Cu3Au-type MgPt3 by PBE => enthalpy of formation -0.58 eV atom⁻¹ [experiment: formation enthalpy = -0.461 eV per atom (at 298 K, by solution calorimetry)]
LiTaWO6 (P42nm) by r2SCAN => enthalpy of formation -2.64 eV atom⁻¹
Tl2CoFeO6 (R3) by r²SCAN+U => enthalpy of formation -1.10 eV atom⁻¹
Ta2ReSe6 (Cm) by optB88-vdW => enthalpy of formation -0.70 eV atom⁻¹
tantalum monosulfide (P-6m2) by PBEsol => enthalpy of formation -0.85 eV atom⁻¹
SrSb (P63/mmc) by r2SCAN => enthalpy of formation -1.15 eV atom⁻¹
barium iron niobate (P4/mmm) by r2SCAN => enthalpy of formation -2.84 eV atom⁻¹
KYGe4 (R-3m) by PBEsol => enthalpy of formation -0.40 eV atom⁻¹